Calculated properties

## monoclinic Li5Ni2Fe5O12 in C2, no. 5
DFT-r2SCAN results
maximum local spin moment: 4.080 Bohr magnetons

## monoclinic Li4NbCu3O8 in C2/m, no. 12
DFT-HSE06 results
maximum local spin moment: 1.002 Bohr magnetons

## tetragonal Mo4MnSi3 in I4/mcm, no. 140
DFT-PBE results
maximum local spin moment: 2.010 Bohr magnetons

## orthorhombic CrTaO4 in Pmn2_1, no. 31, FM ordering
DFT-PBEsol results
maximum local spin moment: 2.282 Bohr magnetons

## monoclinic ordered MnSe0.5Te0.5 in P2/m, no. 10, uniaxial [001] strain of +3%
DFT-PBE results
maximum local spin moment: 4.089 Bohr magnetons
strain-induced change in total energy: 5.173 meV/atom
axial stress under uniaxial loading (tensile positive): 2.638 GPa

## orthorhombic NaBaFeO3 in Cmce, no. 64
DFT-r2SCAN results
maximum local spin moment: 3.850 Bohr magnetons

## cubic KMo2O4 in Fd-3m, no. 227
DFT (LDA) results
remark: not the ground state
maximum local spin moment: 0.453 Bohr magnetons

## monoclinic Ca7Mn4Ga13 in Pm, no. 6
DFT-PBE results
maximum local spin moment: 3.290 Bohr magnetons

## rhombohedral Ni3SO6 in R3, no. 146, FM ordering
DFT-PBE results
maximum local spin moment: 1.579 Bohr magnetons

## monoclinic MgFe3Ge2O8 in C2/m, no. 12
PBE+U results
maximum local spin moment: 3.740 Bohr magnetons

## rhombohedral Cr2Se3 in R-3
DFT-r2SCAN results
maximum local spin moment: 3.236 Bohr magnetons
observed: ordered moment 2.6 μB (for Cr, 6.5 K, quoted from the magnetic structure study of Adachi et al.)

## Li2MnF6 in P-31c, spins alternating (0001) planes
PBE+U results
maximum local spin moment: 2.956 Bohr magnetons

## tetragonal ordered MnSe0.25Te0.75 in P4mm, no. 99
MS2 results
maximum local spin moment: 3.809 Bohr magnetons

## orthorhombic Rb2MnSe2 in Ibam, no. 72, under biaxial strain of +2.4% in the (100) plane, other dimensions fixed
DFT-PBE results
maximum local spin moment: 4.201 Bohr magnetons
strain-induced change in total energy: 5.334 meV/atom
⟨σ∥⟩ (tension positive): 0.924 GPa

## Na2La2Mn3O10 in I4/mmm
DFT-r2SCAN results
maximum local spin moment: 2.940 Bohr magnetons

## trigonal TiMo2ReS8 in P3m1, no. 156, +1% biaxial strain parallel to (0001)
PBE+D3(BJ) results
maximum local spin moment: 0.469 Bohr magnetons
strain-induced change in total energy: 2.289 meV/atom
⟨σ∥⟩ (tension positive): 2.269 GPa

## monoclinic Ca3Ni2O5 in Cm, no. 8
PBE+U results
maximum local spin moment: 1.750 Bohr magnetons

## Ni4BiB3O10 in Cm
DFT-r2SCAN results
maximum local spin moment: 1.700 Bohr magnetons

## Li4CuCoO4 in P2/m
revPBE results
maximum local spin moment: 0.997 Bohr magnetons

## monoclinic BaLa3Cr4O12 in Pm, no. 6
PBE+U results
maximum local spin moment: 2.860 Bohr magnetons

## orthorhombic Cr4OSe3Cl4 in Pmm2, no. 25, in the Cr4OS3Cl4 lattice
HSEsol results
maximum local spin moment: 3.165 Bohr magnetons

## monoclinic Cs2Mn2ZnO4 in C2/c, no. 15
PBE+U results
maximum local spin moment: 4.520 Bohr magnetons

## tetragonal ordered Sr0.5Ca0.5VO3 in P4/mmm, no. 123
DFT-PBE results
remark: doubtful
maximum local spin moment: 0.342 Bohr magnetons

## CsBaMnO3 in Cmce
DFT-r2SCAN results
maximum local spin moment: 3.630 Bohr magnetons

## tetragonal CsRbMnCl4 in I4mm, no. 107, FM ordering
PBE0 results
maximum local spin moment: 4.596 Bohr magnetons

## monoclinic FeCl2 in C2/m, no. 12, in the MnCl2 lattice
rev-vdW-DF2 results
maximum local spin moment: 3.474 Bohr magnetons
observed: unstrained FeCl2 (hexagonal, R-3m): ordered moment 4.4 μB (for Fe, neutron diffraction)

## Cr4Zr4Si7 in I4/mmm
DFT-PBE results
maximum local spin moment: 0.000 Bohr magnetons

## tetragonal K2NiF4 in I4/mmm, no. 139
LAK results
maximum local spin moment: 1.732 Bohr magnetons
observed: ordered moment 2 μB (K2NiF4 type, for Ni)

## orthorhombic Ba2MnF6 in Cmce, no. 64
DFT-r2SCAN results
maximum local spin moment: 4.600 Bohr magnetons

## ordered W0.5Mo0.5VO5, atomically thin sheet, isotropic in-plane strain of +0.5%
rev-vdW-DF2 results
maximum local spin moment: 0.902 Bohr magnetons

## tetragonal In2MnSnTe4 in I-42m, no. 121, +0.8% biaxial strain parallel to (001)
DFT (LDA) results
maximum local spin moment: 3.947 Bohr magnetons

## orthorhombic CoBiO4 in Imma, no. 74
PBE+U results
maximum local spin moment: 0.000 Bohr magnetons